Computed values

InAuAgY in I-4m2 / LDA / volume per atom 19.5 A^3/atom
RuCu in P4/mmm / LDA / volume per atom 12.3 A^3/atom
Ni5SiAs in P4/mmm / r2SCAN / volume per atom 11.6 A^3/atom
TiPbO3 in R3m / r2SCAN / volume per atom 12.5 A^3/atom; vs experimental value: TiPbO3 (P4mm): volume = 12.67 Å³/atom (158 K, diffraction)
GaIn2Y6P3 in C2/m / r2SCAN-L / volume per atom 25.5 A^3/atom
SnSr2O4 in Cmce / LDA+U / volume per atom 14.3 A^3/atom
MgLaAgSi2 in I-4m2 / PBEsol / volume per atom 19.8 A^3/atom
TaLa2KS4O2 in P-1 / r2SCAN / volume per atom 23.0 A^3/atom
CuInAsO4 in I-4 / r2SCAN / volume per atom 14.1 A^3/atom
ZnInTlSiTe4 in I222 / PBEsol / volume per atom 28.6 A^3/atom
As5P3 in P3m1 / optPBE-vdW / volume per atom 25.3 A^3/atom
NbLaBa2O6 in C2/m, +2% uniaxial deformation along [100] / HSE06 / volume per atom 16.2 A^3/atom; vs experimental value: unstrained NbLaBa2O6 (C2/m): volume = 15.61 Å³/atom (300 K, diffraction)
Cu2BaGeSe4 in I222 / r2SCAN+rVV10 / volume per atom 25.3 A^3/atom
Al2Co2Ge in P-3m1 / SevenNet-0 (machine-learned potential) / volume per atom 13.4 A^3/atom
Be3SO2 in Cmc21 / r2SCANh / volume per atom 9.0 A^3/atom
Al4PdRu3 in Im-3m / PBEsol / volume per atom 13.3 A^3/atom
V5Pb in Cmmm / MACE-MPA-0 (machine-learned potential) / volume per atom 15.0 A^3/atom
AlGa3AsSb3 in Pmm2, biaxially strained by +1.2% in the (100) plane / PBEsol / volume per atom 27.5 A^3/atom
Sn2Si3 in C2/m / PBEsol / volume per atom 25.1 A^3/atom
Mo2W2Si7Ge in I4mm, at 3 GPa / r2SCAN+SOC / volume per atom 13.4 A^3/atom
Cr2Mo6Zr3Hf in R3m / r2SCAN / volume per atom 17.4 A^3/atom
CdGa4P4Se in R3m / PBEsol / volume per atom 21.4 A^3/atom
Si9C in R3m / LDA / volume per atom 17.9 A^3/atom
Sc2Se2Te in Immm, biaxially strained by +0.5% in the (100) plane / PET-OMat-S (machine-learned potential) / volume per atom 27.4 A^3/atom
Al2Ga3N4Sb in Cm / PBEsol / volume per atom 13.3 A^3/atom
SnSb2Te4 in R-3m, -0.5% uniaxial deformation along [1-100] / r2SCAN+rVV10 / volume per atom 32.6 A^3/atom; vs experimental value: unstrained SnSb2Te4 (R-3m): volume = 31.94 Å³/atom (diffraction)
SnCoMnTi in F-43m, biaxially strained by -1.5% in the (001) plane / PBEsol / volume per atom 13.2 A^3/atom
GaAlN2 in Pmc21 / PBEsol / volume per atom 10.9 A^3/atom
Zn2ZrO4 in Pbam / r2SCAN / volume per atom 11.8 A^3/atom
ZnIrSr2C in P4/mmm / PBEsol / volume per atom 22.4 A^3/atom
ZnPb3S4 in P4/mmm / PET-OMat-S (machine-learned potential) / volume per atom 25.2 A^3/atom
Ag2Cs4PAs in Amm2 / r2SCAN / volume per atom 36.0 A^3/atom